Computed values

At the LDA level, VPtTe4 in P2/m shows a net magnetic moment μ of 0.3 μ_B/atom.
In the lab, C4H12I4N2 (P-1) at ambient pressure shows a volume of 14.74 Å³/atom (295 K, diffraction). At the r2SCAN level, triclinic C$_{4}$H$_{12}$I$_{4}$N$_{2}$ in P-1 (at 8 GPa) shows a volume per atom of 11 Å³/atom.
At the HSE06 level, tetragonal Y$_{2}$Co$_{5}$P$_{2}$ in P4/mmm (+1.5% biaxial strain in the (001) plane) shows a D(E) averaged from about 0.2 eV below to about 0.2 eV above E$_{F}$ of 0.237 states/eV per atom, a spin polarisation in the vicinity of the Fermi level of 11.00 % and a largest on-site spin moment of 1.873 μ_B.
At the LDA level, tetragonal LiMn$_{2}$Rh$_{3}$ in P4/mmm shows a net magnetic moment μ of 1.2 μ_B/atom.
At the HISS+SOC level, rhombohedral NbSnPtSe$_{6}$ in R3 shows a D(E) averaged from about 0.2 eV below to about 0.2 eV above E$_{F}$ of 0.274 states/eV per atom.
According to PBEsol, orthorhombic SrCaAsN in Cmcm has a heat of formation of -0.8 eV atom⁻¹.
At the PBEsol level, hexagonal Zn$_{3}$S$_{2}$Se in P6$_{3}$mc (at 8 GPa) shows a ΔV/V of -8.559 %.
At the PBEsol level, orthorhombic Pb$_{2}$GeTe$_{3}$ in Immm (on the lattice of Sn2GeTe3) shows a calculated bandgap energy of 0.2 eV.
According to PBEsol, Fe2Ni7 in P-62m has a D(E) averaged from about 0.2 eV below to about 0.2 eV above E$_{F}$ of 0.922 states/eV per atom, a spin polarisation in the vicinity of the Fermi level of -60.06 % and a largest on-site spin moment of 2.625 μ_B.
At the LDA level, rhombohedral KReBr$_{6}$ in R-3 (-1% biaxial strain in the (0001) plane) shows a net magnetic moment μ of 0.2 μ_B/atom.
At the PBEsol+DMFT level, cubic RhNi$_{7}$ in Fm-3m shows a largest screened d-shell local moment in the paramagnetic phase of 0.415 μ_B, a maximum equal-time d-shell moment of 1.222 μ_B and a quasiparticle mass enhancement 1/Z of 2.096.
According to PBEsol, orthorhombic Ag$_{2}$CdSnSSe$_{3}$ in Aem2 has an energy relative to the ordered Cm structure of 35.32 meV atom⁻¹.